Within PET-MAD-S 1.6 (machine-learned potential), SnRaNa2Se4 [I-42m] is found to have an elastic constant C44 of 10.03 GPa, a highest zone-centre vibration of the computed cell of 225.2 cm⁻¹, a Poisson's ratio (Hill average) of 0.331, a longitudinal speed of sound in a polycrystal of 2.909 km/s, a transverse speed of sound in a polycrystal of 1.461 km/s and an elastic Debye temperature of 154.4 K. Measurements on undoped CuInTe2 (I-42d) find a band gap of 1.0 eV. A Sb dopant on a Cu site in CuInTe2 (copper indium ditelluride) [I-42d] (1 out of 8) was studied in HSE06, where its calculated widest gap near the Fermi level equals 0.736 eV and its largest spin moment on one atom equals 0.000 μB.